Calculated properties

We ran r²SCANh on stannite Cu<sub>2</sub>CdSnS<sub>4</sub> and found that its calculated minimum vertical band gap is 1.015 eV. When Cu2CdSnS4 (I-42m) is measured, the band gap is 1.4 eV (tetragonal).
When Mg<sub>2</sub>OS (space group No. 59) is calculated with B1WC, the calculated minimum vertical band gap is 4.343 eV.
We ran optB88-vdW on BaAl<sub>2</sub>ZrO<sub>6</sub> (space group No. 123) (at 5 GPa) and found that its calculated minimum vertical band gap is 2.190 eV.
We ran MS0 on Li8ZrSnO8 (space group Amm2) and found that its calculated minimum vertical band gap is 3.863 eV.
When SeS (space group P1) (+1% biaxial strain in the (001) plane) is calculated with DSH, the calculated minimum vertical band gap is 3.439 eV.
When Ge<sub>3</sub>O<sub>4</sub> (space group No. 55) is calculated with HSE06, the calculated minimum vertical band gap is 2.365 eV.
When Tl4HClBr2 (space group P2/m) (on the lattice of Cs4HClBr2) is calculated with DD-RSH-CAM, the calculated minimum vertical band gap is 3.284 eV.
When C<sub>24</sub>H<sub>18</sub>N<sub>6</sub> (space group No. 2) (at 0.5 GPa) is calculated with HSEsol, the calculated minimum vertical band gap is 0.517 eV.
When LaTaN<sub>2</sub>O (space group No. 69) (+3% uniaxial strain along [100]) is calculated with vdW-DF-cx, the calculated minimum vertical band gap is 0.713 eV. In the lab, unstrained LaTaN2O (alloy, Imma) shows a band gap of 2.0 eV (optical measurement).
When InGaB<sub>4</sub>As<sub>6</sub> (space group No. 8) (-2% uniaxial strain along [001]) is calculated with PBEsol (remark: doubtful: the gap is so narrow that the bands may be crossed or inverted), the calculated minimum vertical band gap is 0.233 eV.
We ran GLLB-SC on α-CsPbBr<sub>3</sub> and found that its calculated minimum vertical band gap is 2.963 eV.
When MgHgZn2Te4 (space group Amm2) is calculated with mBJ, the calculated minimum vertical band gap is 1.307 eV.
When monoclinic benzene (C<sub>6</sub>H<sub>6</sub>) (-1.5% biaxial strain in the (001) plane) is calculated with DD-PBE0, the calculated minimum vertical band gap is 7.128 eV.
We ran GW (G0W0@r²SCAN) on In<sub>3</sub>GaSe<sub>4</sub> (space group No. 160) (-1% biaxial strain in the (0001) plane) and found that its calculated minimum vertical band gap is 1.699 eV.
We ran GW (G0W0@r²SCAN) on Zn<sub>2</sub>HgSe<sub>2</sub>Te (space group No. 8) and found that its calculated minimum vertical band gap is 1.326 eV.
When C<sub>4</sub>Br<sub>4</sub>S<sub>3</sub> (space group No. 2) is calculated with HSE06+D3(BJ), the calculated minimum vertical band gap is 2.609 eV, the hole effective mass (harmonic mean over directions) is 2.803 m0, the shear modulus (VRH average) is 4.92 GPa, the modulus of elasticity (Hill average) is 12.77 GPa and the Poisson's ratio (Voigt–Reuss–Hill average) is 0.298.
When CsRbV2N4 (space group F-43m) is calculated with HSE12, the calculated minimum vertical band gap is 1.559 eV.
When TeI<sub>4</sub> (space group No. 141) (+2.25% uniaxial strain along [001]) is calculated with PBE0@PBE, the calculated minimum vertical band gap is 3.122 eV.
We ran QSGW on Sr<sub>2</sub>ZrPbO<sub>6</sub> (space group No. 146) and found that its calculated minimum vertical band gap is 5.391 eV.
We ran evGW0@r²SCAN on Tl<sub>2</sub>GeI<sub>4</sub> (space group No. 139) and found that its calculated minimum vertical band gap is 1.140 eV.
We ran r2SCAN on Ag<sub>2</sub>AlGaSSe<sub>3</sub> (space group No. 1) and found that its calculated minimum vertical band gap is 1.488 eV.
We ran HSE06+D3 on LaFCl<sub>2</sub> (space group No. 194) (+1.6% biaxial strain in the (0001) plane, other dimensions held) (remark: doubtful: two programs disagree under rev-vdW-DF2) and found that its calculated minimum vertical band gap is 6.024 eV.
When PbHg2SSe2 (space group Cmc21) is calculated with mBEEF, the calculated minimum vertical band gap is 1.585 eV.
When C<sub>6</sub>H<sub>18</sub>Cl<sub>4</sub>P<sub>2</sub>Si (space group No. 14) (at 1 GPa) is calculated with r²SCAN+rVV10, the calculated minimum vertical band gap is 4.884 eV.
When SrHOCl (space group No. 186) (+0.75% biaxial strain in the (11-20) plane) is calculated with HSE06, the calculated minimum vertical band gap is 6.509 eV, the strain energy E<sub>s</sub> is 0.295 meV atom⁻¹ and the avg. in-plane stress (+ = tension) is 0.464 GPa.
When SSeTe4Zn6 (space group Cm, no. 8) is calculated with HISS+SOC, the calculated minimum vertical band gap is 2.200 eV.
When Ga4Al2P3As3 (space group Pm) (+1.2% uniaxial strain along [100]) is calculated with r2SCAN, the calculated minimum vertical band gap is 1.632 eV.
We ran MS-PBEl on C<sub>4</sub>H<sub>5</sub>F<sub>3</sub>O<sub>3</sub> (space group No. 2) (at 6 GPa) and found that its calculated minimum vertical band gap is 5.433 eV.
When Al<sub>2</sub>Ga<sub>3</sub>N<sub>3</sub>As<sub>2</sub> (space group No. 5) is calculated with HSE06, the calculated minimum vertical band gap is 2.103 eV and the hole effective mass (harmonic mean over directions) is 1.390 m0.
We ran MGGAC on Rb<sub>2</sub>Se<sub>5</sub> (space group No. 12) and found that its calculated minimum vertical band gap is 1.827 eV.
We ran rev-vdW-DF2 on SnGeSeTe (space group No. 6) (+3% biaxial strain in the (001) plane, other dimensions held) and found that its calculated minimum vertical band gap is 0.614 eV.
We ran DD-r²SCANH on CuBS2 (space group I-42d) (+1.6% biaxial strain in the (100) plane) and found that its calculated minimum vertical band gap is 2.831 eV. When CuBS2 (I-42d) is measured, the optical gap is 3.61 eV (at an unstated temperature, by diffuse reflectance, on a powder).